Calculated properties

r2SCAN gives Ca₆Ti₅GeO₁₈ [P2₁/c] a static dielectric constant of 127.

r²SCAN+rVV10 gives NaAg₂BiCl₆ [R3̄] a formation energy of -1.2 eV per atom.

r²SCAN+rVV10 gives Re2Al [I4/mmm] a volume of 14 Å³ per atom.

DD-RSH-CAM with spin-orbit coupling predicts that GaSe (gallium selenide) [P6̄m2] has a calculated band gap of 2.2 eV. When GaSe (P-6m2) is measured, the band gap is 2.0 eV (300 K).

r2SCAN gives Ac₃AgGeO₇ [P6₃] a volume of 16 Å³ per atom.

r2SCAN predicts that PtTe [R3̄m] has a spin polarisation of the current, negative for the minority spin of 0.0 % and a mean plasma frequency within the layers of 5.32 eV.

time-dependent LDA predicts that MoRu₂B₂ [Cmmm] has a main peak of electron energy loss by TDDFT of 27.8 eV.

Boltzmann equation in PET-MAD (on a structure that the potential relaxed and DFT didn't) predicts that YAl₃O₆ [C2/m] (temperature: 600) has a mean lattice thermal conductivity at 600 K by the Boltzmann equation in a learned potential of 6.20 W/(m K), a lattice thermal conductivity in its best direction at 600 K by the Boltzmann equation in a learned potential of 7.10 W/(m K), a lattice thermal conductivity in its worst direction at 600 K by the Boltzmann equation in a learned potential of 4.80 W/(m K), a ratio of the best direction's lattice thermal conductivity to the worst's at 600 K by the Boltzmann equation in a learned potential of 1.47, a mean lattice thermal conductivity with one isotope of each element at 600 K by the Boltzmann equation in a learned potential of 6.20 W/(m K) and a mean width of the phonons, as a share of their frequency, at 600 K by the Boltzmann equation in a learned potential of 3.4 %.